Simulation summary

Within MS-PBEl, rhombohedral KNbO3 [R3m] is found to have a theoretical smallest direct gap of 3.955 eV. Ca3S2Te [P-3m1] was studied in DFT (PBEsol) (remark: without LO-TO splitting), where its highest zone-center phonon frequency equals 289 cm⁻¹. SrCa2Zn3 [P4/mmm] was studied in DFT (PBEsol), where its volume equals 25.0 Å³ per atom. Within PET-OMAD-S (machine-learned potential), Sr2Al2Si2PN5 [P1] is found to have a highest zone-centre vibration of the computed cell of 948.8 cm⁻¹ and an energy of mixing from SrAlSiN3 and SrAlSiP3 in the P21 structure of 96.79 meV/atom. Measurements on Ba2LaRuO6 (P-1) find an ordered moment of 1.96 μB (powder, for Ru, neutron diffraction). Ba2LaRuO6 [R-3] was studied in DFT-LDA (remark: not the ground state), where its largest spin moment on one atom equals 1.841 μB. Within r2SCAN meta-GGA, Nb3Ni [Pm-3n] is found to have a resistivity at 300 K of 102.2 μΩ cm. Within OFR2, BaSrLaTaO6 [Cm] is found to have a theoretical band gap of 3.77 eV. TaCuAl2 [P4/mmm] was studied in LDA+SOC, where its theoretical band gap equals 0.00 eV. As measured, CsPbBr3 (orthorhombic, Pnma) has a density of 4.87 g/cm³ (300 K). Within HSE06 hybrid DFT, CsPbBr3 [R-3c] is found to have a lattice constant a of 8.456 Å, a lattice constant c of 20.12 Å, a density of 4.637 g/cm³ and a mean distance to the nearest neighbour of 3.146 Å. Within r2SCAN meta-GGA, Hf2GeN4 [I-42d] (-1.2% uniaxial deformation along [001]) (remark: without LO-TO splitting) is found to have a highest zone-center phonon frequency of 800 cm⁻¹. TaRu3 [I4/mmm] was studied in r2SCAN+SOC, where its density of states within about 0.2 eV of the Fermi level equals 0.984 states/eV per atom and its mean Fermi velocity equals 4.570 10⁵ m/s. Within DFT (PBEsol), CrGaNb2O8 [C2/m] is found to have a shear modulus (Hill average) of 43.18 GPa, a Young's modulus (Hill average) of 111.3 GPa, a highest zone-centre vibration of the computed cell of 886.5 cm⁻¹, a largest spin moment on one atom of 2.426 μB, a Poisson's ratio (Hill average) of 0.289 and a longitudinal speed of sound in a polycrystal of 5.481 km/s. AgCdScSe3 [Cm] was studied in HSE06 hybrid DFT, where its theoretical band gap equals 2.22 eV. Mg2Zn3Se4Te [Imm2] (at a pressure of 8 GPa) was studied in r2SCAN meta-GGA (remark: without LO-TO splitting), where its highest zone-center phonon frequency equals 377 cm⁻¹. PtSi2 [Fm-3m] was studied in DFT-LDA, where its volume equals 15.7 Å³ per atom. Ir7Ga [Fm-3m] was studied in DFT (PBEsol), where its lowest optical phonon at the zone centre (negative if imaginary) equals 80.51 cm⁻¹, its electron-phonon coupling constant λ equals 0.426 and its electrons' mean free path at 300 K equals 7.191 nm. Within PET-OMAD-S (machine-learned potential), MgCd3Te3Se [R3m] is found to have a formation energy of -0.54 eV per atom. Within SevenNet-0 (machine-learned potential), K3HF2 [Immm] is found to have a formation energy of -1.86 eV per atom. Within r2SCAN+rVV10, NiC2N2Se2 [C2/m] is found to have a formation energy of 0.20 eV per atom. CdPbSe2 [C2/m] was studied in DFT (PBEsol), where its shear modulus (Hill average) equals 25.44 GPa, its Young's modulus (Hill average) equals 66.82 GPa, its highest zone-centre vibration of the computed cell equals 157.7 cm⁻¹, its energy of mixing from PbSe and CdSe in the Fm-3m structure equals 9.379 meV/atom, its Poisson's ratio (Hill average) equals 0.313 and its longitudinal speed of sound in a polycrystal equals 3.453 km/s. LaCuAl2Ga [I4mm] ((001)-plane biaxial strain: +3%, cell clamped out of plane) was studied in r2SCAN meta-GGA, where its theoretical band gap equals 0.00 eV. Within PET-OMat-S+D3(BJ) (machine-learned potential), gallium(II) sulfide [R-3m] (+2.25% [1-100]/[0001] shear strain) is found to have an energy relative to the unstrained cell of 0.351 meV/atom and a shear stress of 0.212 GPa. IrAl5 [Pmmm] was studied in r2SCAN+SOC, where its volume equals 14.9 Å³ per atom. Within DFT-LDA, ScInN2 [Pmm2] is found to have a theoretical smallest direct gap of 1.355 eV.